{"compound": "Ag1 S2 Y1", "space_group": "P3m1, #156", "system": "substitutional Cd impurity at the Ag site, 1 in 9", "method": "LDA", "remark": "doubtful: it includes the strain energy of another functional's geometry", "substitution energy [eV]": 0.7}
{"compound": "F6 Li1 Rb1 Si1", "space_group": "P312, #149", "system": "neutral interstitial F, 27-atom cell", "method": "DD-r2SCANH", "calculated gap between filled and empty levels [eV]": 9.584, "net spin moment of the cell [μB]": 1, "largest spin moment on one atom [μB]": 0.861}
{"compound": "Pt7Cu2", "space_group": "P-31m", "system": "Mn substituting for Cu, 1 in 6", "method": "GGA-PBEsol", "density of states within about 0.4 eV of the Fermi level [states/eV per atom]": 1.037, "spin polarisation near the Fermi level [%]": 6.10, "net spin moment of the cell [μB]": 4.274, "largest spin moment on one atom [μB]": 3.723}
{"compound": "O2 Si1", "space_group": "Cmc21, #36", "system": "substitutional F impurity at the O site (site 2 of 5), 1 in 16", "method": "vdW-DF-C09", "net spin moment of the cell [μB]": 1, "largest spin moment on one atom [μB]": 0.282}
{"compound": "Ge1 Hf1 Ir1", "space_group": "Pnma, #62", "method": "HSE", "calculated band gap [eV]": 0.0, "expt.": "band gap = 0 eV (a metal, no gap)"}
{"compound": "Ca1 Rb2 S2 Se2 Zn2", "space_group": "Cm, #8", "method": "TASK", "remark": "doubtful", "hole mass (harmonic mean over directions) [m_e]": 1.013}
{"compound": "CoPt3Al4", "space_group": "R3", "method": "GGA-PBEsol", "volume [Å³/atom]": 14}
{"compound": "ZnTiO3", "space_group": "P-1", "system": "(010) surface, 9.7 Å film", "method": "HSE", "ionization energy [eV]": 8.3}
{"compound": "ordered GaP0.5As0.5", "space_group": "Pm, #6", "system": "substitutional Sn impurity at the P site (site 1 of 4), 1 in 8", "method": "HSE", "calculated widest gap near the Fermi level [eV]": 0.652, "calculated gap between filled and empty levels [eV]": 0.000, "expt.": "undoped GaP0.5As0.5 (alloy, F-43m): band gap = 2.05 eV"}
{"compound": "As4 Cd2 In1 V1", "space_group": "I-4, #82", "system": "substitutional W impurity at the vanadium site, 1 in 4", "method": "vdW-DF3-opt2", "density of states within about 0.4 eV of the Fermi level [states/eV per atom]": 0.283}
{"compound": "Al1 Co2 Zr2(100)", "space_group": "P4/mbm, #127", "system": "13.7 Å film", "method": "GGA-PBEsol", "calculated band gap [eV]": 0.0}
{"compound": "In3GaP4", "space_group": "I-42m", "system": "(100) surface, 8.7 Å film", "method": "MS-PBEl", "ionization energy [eV]": 5.3}
{"compound": "S4 Se2 Sn3", "space_group": "R3, #146", "system": "isolated sheet, 3 layers", "method": "r2SCAN+D3(BJ)", "remark": "doubtful", "ionization energy [eV]": 6.3}
{"compound": "La2CoSi", "space_group": "R3m", "system": "(11-20) surface, 8.1 Å film", "method": "GGA-PBEsol", "ionization energy [eV]": 2.6}
{"compound": "Y2AgSn", "space_group": "P4/mmm", "method": "GGA-PBEsol", "formation energy [eV/atom]": -0.6}
{"compound": "Mg2 Se3 Te1 Zn2(010)", "space_group": "Cm, #8", "system": "4.2 Å film", "method": "HISS", "calculated band gap [eV]": 4.0}
{"compound": "O3 Sr1", "space_group": "Aea2, #41", "method": "MACE-MPA-0 (machine-learned potential)", "volume [Å³/atom]": 15}
{"compound": "Pd7Cu5", "space_group": "C2/m", "method": "GGA-PBEsol", "remark": "without LO-TO splitting", "highest zone-center phonon frequency [cm-1]": 237}
{"compound": "Cu1 La1 O3", "space_group": "P21/c, #14", "method": "GGA-PBEsol", "remark": "without LO-TO splitting", "highest zone-center phonon frequency [cm-1]": 635}
{"compound": "Mo3Se4", "space_group": "R-3", "system": "I substituting for Se (3-fold site), 1 in 16", "method": "GGA-PBEsol", "substitution energy [eV]": -0.1}
{"compound": "Ti10Al3Sb3", "space_group": "P-62m", "method": "r²SCAN", "lattice constant a [Å]": 7.867, "lattice constant c [Å]": 5.302}
{"compound": "C3 Hf1 Nb2(10-10)", "space_group": "P-3m1, #164", "system": "8.3 Å film", "method": "r2SCAN+SOC", "work function [eV]": 4.3}
{"compound": "As1 Fe1 Ta1", "space_group": "Pnma, #62", "system": "substitutional vanadium impurity at the Ta site, 1 in 8", "method": "r2SCAN+SOC", "remark": "doubtful: it includes the strain energy of another functional's geometry", "substitution energy [eV]": 0.1}
{"compound": "Al5 Co2 Hf1(100)", "space_group": "I4/mmm, #139", "system": "7.9 Å film", "method": "GGA-PBEsol", "work function [eV]": 4.5}
{"compound": "In3 Sr2(100)", "space_group": "Fdd2, #43", "system": "8.5 Å film", "method": "GGA-PBEsol", "surface energy [J/m2]": 0.7}
{"compound": "Ge1 Ti1 Zr1(001)", "space_group": "I4/mmm, #139", "system": "14.8 Å film", "method": "BEEF-vdW", "density of states within about 0.2 eV of the Fermi level [states/eV per atom]": 1.132}
{"compound": "Hf3 Pt1 Se8", "space_group": "C2/m, #12", "system": "neutral H in an interstitial position, 36-atom cell, from the pure elements", "method": "rVV10", "formation energy [eV]": 0.7}
{"compound": "In2 Ir1 Mg4 Pd1(11-20)", "space_group": "P-6m2, #187", "system": "6.9 Å film", "method": "GGA-PBEsol", "remark": "doubtful", "density of states within about 0.2 eV of the Fermi level [states/eV per atom]": 0.604}
{"compound": "SrPt2In3", "space_group": "Cmcm", "system": "(110) surface, 13.5 Å film", "method": "HSE", "remark": "doubtful: it includes the strain energy of another functional's geometry", "surface energy [J/m2]": 0.9}
{"compound": "Pd2 Si1 Y1", "space_group": "P63/mmc, #194", "method": "HSE", "density of states within about 0.4 eV of the Fermi level [states/eV per atom]": 0.375}
{"compound": "Se8 Sn3 Ta1", "space_group": "P-3m1, #164", "system": "neutral Se-on-Sn antisite (site 1 of 2), 36-atom cell", "method": "r2SCAN+D3(BJ)", "density of states within about 0.4 eV of the Fermi level [states/eV per atom]": 0.207}
{"compound": "rocksalt RuH(110)", "system": "9.8 Å film", "method": "r²SCAN", "distance between the film's outermost nuclei [Å]": 8.442, "shortest distance between two atoms [Å]": 1.882}